Calculated properties

compound	symmetry	system	method	remark	calculated band gap [eV]	experiment
ZnIn4Sb4S	R3m	-	HSE06	-	0.3	-
BeZn5Te6	P3m1	-	WC	-	1.3	-
monoclinic Cs2ThPbSeS3	#6	-	HSE06	-	2.4	-
Sr2NbO4	I4/mmm	-	HSE06	-	0.0	-
trigonal PtPd2	#164	-	HSE06	-	0.0	-
monoclinic SnPb2S2I2	#12	-	HISS	-	1.6	-
monoclinic SO3	#14	+1.5% biaxial strain in the (001) plane	DD-RSH-CAM	-	10.9	-
tetragonal In2GaPSb2	#115	-	HSE06	-	0.4	-
tetragonal Ni8Sn	#139	+1.5% biaxial strain in the (001) plane	HSE06	doubtful: it relaxed to a cell whose proportions differ from the given one's by over 8%	0.0	-
tetragonal VGaFe2	#123	on the lattice of VGaRu2	LAK	doubtful	0.0	-
Mo2GaC MAX phase	P63/mmc	-1% uniaxial strain along [1-100]	HSE06	-	0.0	unstrained Mo2GaC (P63/mmc): band gap = 0 eV (a metal, no gap)
CaCuZn	Imma	-	PBEsol	-	0.0	-
monoclinic CdHg2ZnS4	#8	-	DD-r2SCANH	-	1.5	-
orthorhombic RbKAu2SeS	#38	+1% biaxial strain in the (001) plane	HSE06	-	2.9	-
monoclinic CrW2	#12	on the lattice of VW2	AM05	-	0.0	-
hexagonal Hf2VC	#194	-	HSE06	-	0.0	-
trigonal CaSnWO6	#149	-	HSE06	-	4.1	-
rock-salt SrO	Fm-3m	-	r2SCAN+rVV10	-	3.7	band gap = 5.8 eV
hexagonal NbW4RuC6	#187	-	HSE06	-	0.0	-
tetragonal ScAg2GaS4	#82	-	HSE12s	-	3.1	-
tetragonal Fr2MnI2Cl4	#139	+1% biaxial strain in the (001) plane	HSEsol	-	0.9	-
cubic BaSrAuAs	#216	on the lattice of BaSrAuSb	HSE06	-	0.9	-
Cs2Ag2TiS4	C222	-	HISS	-	2.7	Cs2Ag2TiS4 (P42/mcm): band gap = 2.44 eV (optical absorption)
trigonal AgHgBiF6	#143	-	HSE06	-	3.6	-
orthorhombic Sr4SiGeO8	#22	-	B3LYP	-	5.5	-
tetragonal Ba4MgZn3Ge4	#121	-	BEEF-vdW	-	0.0	-
cubic HfTaAl4	#216	on the lattice of HfZrAl4	HSE06	-	0.0	-
stannite Cu2ZnGeS4	#121	-1% biaxial strain in the (001) plane	HSE06	-	1.8	unstrained Cu2ZnGeS4 (stannite, I-42m): band gap = 2.25 eV (300 K, direct)
cubic CuAl7	#225	-	LDA	-	0.0	-
Sc3InN4	I4/mmm	+2% uniaxial strain along [001], other dimensions held	HSE06	-	1.6	-
Cs2AuF	Cmcm	-	DD-r2SCANH	-	1.1	-
tetragonal Pd4PtAg4	#139	-1% uniaxial strain along [001]	PBEsol	-	0.0	-